EuOH (R-3m) by optPBE-vdW => V/N 13.9 Å³ per atom
MoPt2Zn (P4/mmm) by HSE06 hybrid DFT => density of states N(E) averaged over approximately EF ± 0.2 eV 0.429 states/eV per atom, average vF 5.875 10⁵ m/s, Hill-averaged shear modulus GH 113.0 GPa, VRH-averaged elastic modulus E 291.3 GPa, c11 480.2 GPa, c12 70.69 GPa
Zr₂ScN₃ (No. 164) by PET-MAD-S 1.6 (machine-learned potential) => K0 210 GPa
V₂Ti₂CN₃ (No. 6) by r2SCAN meta-GGA => V/N 9.2 Å³ per atom
Co8RhPt (P4/m) by PET-OMat-S (machine-learned potential) => V/N 11.8 Å³ per atom
caesium iodate (CsIO₃) (No. 160) by HSE06 hybrid DFT (remark: doubtful: two programs disagree under PBEsol) => calculated E_gap 4.56 eV; vs experimental value: band gap 4.2 eV (powder)
L21 AlCu₂Ti, -3% uniaxial strain along [110] by vdW-DF2 => V/N 14.4 Å³ per atom; vs experimental value: unstrained AlCu2Ti (Fm-3m): volume 13.66 Å³/atom (diffraction)
CdHg₃SeTe₃ (No. 25) by DFT (PBEsol) => Hill-averaged shear modulus GH 13.71 GPa, VRH-averaged elastic modulus E 37.22 GPa, ν_VRH 0.358, polycrystalline longitudinal sound velocity 2.890 km s⁻¹, S-wave velocity of the polycrystalline material 1.360 km s⁻¹, Debye temperature from elastic constants 142.2 K